Computed values

An atomically thin sheet of B$_{8}$C$_{4}$Se$_{3}$Te was studied in GGA-PBEsol, where its nearest-neighbor distance averaged over all atoms equals 1.751 Å, its geometric thickness (center to center of the outermost atoms) equals 3.425 Å, its lattice parameter a equals 5.881 Å, its mean separation ⟨d⟩ between tellurium and its 3 closest neighbors equals 2.374 Å and its mean separation ⟨d⟩ between selenium and its 3 closest neighbors equals 1.990 Å.
the (100) I$_{5}$La$_{3}$Si surface (space group P$\bar{1}$) (7.8 Å film) was studied in r²SCAN (remark: doubtful), where its workfunction equals 3.22 eV.
CdCl$_{12}$GeHf$_{2}$ (space group R$\bar{3}$m) was studied in rev-vdW-DF2 (remark: doubtful), where its reciprocal of the direction-averaged inverse hole effective mass equals 3.309 m_0.
In experiments on S2W (R3m), the electron affinity is 3.62 eV (film, 1 layer, inverse photoemission with UPS). An atomically thin sheet of tungstenite (S$_{2}$W) (space group P6$_{3}$/mmc) (2 layers) was studied in r²SCAN, where its electron affinity χ equals 3.95 eV.
GeSi$_{5}$Sn$_{2}$ (space group Amm2) was studied in GGA-PBEsol, where its bulk modulus B$_{0}$ equals 73 GPa.
Within GGA-PBE, a slab model of the (010) surface of intermetallic NbV (about 14 Å thick ({110} on the underlying cubic axes)) is found to have a workfunction of 4.45 eV.
A neutral Li antisite on the Bi site in lithium bismuth selenide (LiBiSe$_{2}$) (space group R$\bar{3}$m) (28-atom cell, from the pure elements) was studied in SevenNet-0 (machine-learned potential), where its E$_{f}$ equals -0.47 eV.
GdCoNi4 (space group #65) was studied in GGA-PBEsol, where its mean separation ⟨d⟩ between cobalt and its 6 closest neighbors equals 2.381 Å.
Within HSE06@PBE, the (100) B$_{2}$Ba$_{2}$CaO$_{6}$ surface (space group C2/m) (8.4 Å film) is found to have a calculated E$_{g}$^dir of 4.487 eV.
An atomically thin sheet of NbS$_{2}$Se$_{2}$Sn (space group Pm) (3 layers) was studied in PBE+D3(BJ), where its workfunction equals 5.39 eV.
Within GGA-PBE, the (11$\bar{2}$0) AlBN$_{2}$ surface (space group P3m1) (7.1 Å film) is found to have an E$_{surf}$ of 0.71 J m-2.
Within r²SCAN, the (010) NNaO$_{2}$ surface (space group Imm2) (13.5 Å film) is found to have a nearest-neighbor distance averaged over all atoms of 1.541 Å, a geometric slab thickness excluding atomic radii of 12.90 Å and a shortest interatomic distance d$_{min}$ of 1.242 Å.
Within GGA-PBEsol, the (010) surface of Al5InP6 (space group Cm) (5.9 Å film) is found to have a nearest-neighbor distance averaged over all atoms of 2.361 Å, a geometric slab thickness excluding atomic radii of 4.584 Å and a shortest interatomic distance d$_{min}$ of 2.332 Å.
Within GGA-PBEsol, an atomically thin sheet of Br$_{2}$CrGaS$_{2}$ (space group Pmm2) (1 layer) is found to have a largest on-site spin moment of 2.697 μ_B.
As measured, O2Ti (rutile, P42/mnm) has a mean surface energy of 2.2 J/m² (surface enthalpy). the (001) baddeleyite O$_{2}$Ti surface (5.0 Å film) was studied in PET-MAD-S 1.6 (machine-learned potential), where its E$_{surf}$ equals 0.83 J m-2.
The (001) surface plane of titanium niobium nitride (Ti$_{2}$NbN$_{3}$) (space group I4/mmm) (19.2 Å film) was studied in GGA-PBEsol, where its nearest-neighbor distance averaged over all atoms equals 2.088 Å, its geometric slab thickness excluding atomic radii equals 17.30 Å and its shortest interatomic distance d$_{min}$ equals 2.038 Å.
A neutral S antisite on the Te site (site 3 of 3) in Ga$_{4}$STe$_{3}$ (space group P3m1) (under -2% of biaxial strain in the (0001) plane, 32-atom cell) was studied in HSE06@PBE, where its calculated largest E$_{g}$ near the Fermi energy equals 0.940 eV and its calculated E$_{gap}$ (HOMO-LUMO) equals 0.940 eV.
In experiments on CTa2 (P-3m1), the formation enthalpy is -203 kJ/mol, or -0.7013 eV/atom (298 K). Within GGA-PBEsol, α-CTa$_{2}$ is found to have a formation energy from the elements of -0.67 eV/atom.
An atomically thin sheet of copper tin oxide (CuSnO$_{2}$) (space group P4mm) (2 layers) was studied in optB86b-vdW (remark: doubtful: the k-mesh, or the interpolation on it, may be too coarse), where its DOS near E$_{F}$ (about ±0.2 eV) equals 0.337 states/eV per atom.
In experiments on MnSb (P63/mmc), the ordered moment is 3.3 μB (NiAs type, powder, for Mn, 293 K, magnetic form factor extrapolated to zero scattering vector, neutron diffraction). hexagonal MnSb was studied in r²SCAN, where its DOS near E$_{F}$ (about ±0.4 eV) equals 0.402 states/eV per atom, its electron spin polarization in an energy window around E$_{F}$ equals 6.76 % and its largest on-site spin moment equals 3.662 μ_B.
Substitutional Mo on the W site in delta-NW (1 in 18) was studied in GGA-PBEsol, where its lattice parameter a equals 2.849 Å, its c lattice constant equals 2.872 Å, its average of the 6 shortest interatomic distances from the doping site equals 2.212 Å and its lattice volume change on a per-atom basis equals -0.068 %.
In experiments on Co (β (HCP), P63/mmc), the mean surface energy is 2.1 J/m². The (10-10) surface of hcp Co (space group P63/mmc) (13.0 Å film) was studied in GGA-PBE, where its E$_{surf}$ equals 2.27 J m-2.
MoNbTe4 (space group P-6m2) was studied in rev-vdW-DF2, where its lattice parameter a equals 3.604 Å.
GeNiPdSi (space group Pmn2$_{1}$) was studied in SevenNet-l3i5 (machine-learned potential), where its average volume per atom equals 14.4 Å3/atom.